With PBE0, we obtain for Ba5BiSbO2 in Cm a theoretical lowest direct bandgap of 2.229 eV.

With HSE03, we obtain for trigonal Sb2SSe2 in No. 164 a theoretical lowest direct bandgap of 0.230 eV. Experiment gives Sb2SSe2 (alloy, Pnma) a band gap of 1.25 eV (nanostructure, optical absorption).

With LAK, we obtain for monoclinic BaSbTe2F in No. 12 a theoretical lowest direct bandgap of 0.570 eV.

With HSE03, we obtain for hexagonal Hf2N2Se in No. 194 a theoretical lowest direct bandgap of 2.594 eV.

Calculations on monoclinic Mo3WO12 in No. 8 with LC-ωPBE yield a theoretical lowest direct bandgap of 8.316 eV and a median optical transition energy of 13.47 eV.

With N12-SX, we obtain for orthorhombic GaAlAsSb in No. 26 a theoretical lowest direct bandgap of 0.914 eV.

Calculations on triclinic C12H18As2O5 in No. 1 (at 1.5 GPa) with HSE06+D3(BJ) yield a theoretical lowest direct bandgap of 2.096 eV.

Calculations on rhombohedral CsBiCl6 in No. 166 (on the lattice of CsSbCl6) with PBE0 yield a theoretical lowest direct bandgap of 2.660 eV.

With DFT (PBEsol), we obtain for monoclinic MgZnTe2O8 in No. 3 (on the lattice of MgZnW2O8) (remark: doubtful) a theoretical lowest direct bandgap of 1.348 eV.

With mBJ, we obtain for CuBS2 in P21 (+1.5% uniaxial strain along [001]) a theoretical lowest direct bandgap of 1.491 eV. As measured, CuBS2 (I-42d) has an optical gap of 3.61 eV (at an unstated temperature, by diffuse reflectance, on a powder).

Calculations on ScSeF in C2/m (on the lattice of InSeF) with rev-vdW-DF2 yield a theoretical lowest direct bandgap of 2.283 eV.

Calculations on rhombohedral MgZn5S4Te2 in No. 146 with TASK yield a theoretical lowest direct bandgap of 3.058 eV.

Calculations on monoclinic C4H9N7 in No. 11 (at 2 GPa) with PBEsol+D3 yield a theoretical lowest direct bandgap of 4.794 eV.

With HSE06 hybrid DFT, we obtain for cubic La3Cu3Bi4 in No. 220 a theoretical lowest direct bandgap of 0.600 eV.

Calculations on orthorhombic Be2Zn2STe3 in No. 25 (at 1 GPa) with TASK yield a theoretical lowest direct bandgap of 2.730 eV.

With BLYP+D3(BJ), we obtain for orthorhombic Cd4SSe3 in No. 25 a theoretical lowest direct bandgap of 0.733 eV.

Calculations on monoclinic Sr2Ta2O7 (strontium pyrotantalate) in No. 12 with SCAN+rVV10 yield a theoretical lowest direct bandgap of 5.141 eV. As measured, Sr2Ta2O7 (Cmcm) has a band gap of 4.5 eV.

Calculations on HfSnPtSe6 in R3 (at 1 GPa) with HSEsol yield a theoretical lowest direct bandgap of 1.707 eV.

Calculations on rhombohedral Na2MgCdF6 in No. 146 with HSE06 hybrid DFT yield a theoretical lowest direct bandgap of 6.474 eV.

Calculations on monoclinic Ca5B3O9F in No. 8 with HSE06 hybrid DFT yield a theoretical lowest direct bandgap of 6.021 eV and a median optical transition energy of 12.40 eV.

Calculations on rhombohedral Ag6BiPO8 in No. 146 with HSE06 hybrid DFT (remark: doubtful) yield a theoretical lowest direct bandgap of 0.558 eV.

Calculations on tetragonal BeCN2 in No. 122 with HSE06 hybrid DFT yield a theoretical lowest direct bandgap of 5.919 eV.

With HSE06 hybrid DFT, we obtain for rhombohedral Sr2PI in No. 166 a theoretical lowest direct bandgap of 2.471 eV, a hole effective mass (harmonic mean over directions) of 0.780 m_e, a polycrystalline shear modulus in the Voigt-Reuss-Hill approximation of 18.78 GPa, a VRH Young's modulus of 46.64 GPa, a C11 of 62.74 GPa and a C12 of 17.19 GPa.

With r2SCAN0, we obtain for orthorhombic Mg2SnO4 (magnesium orthostannate) in No. 36 a theoretical lowest direct bandgap of 5.654 eV.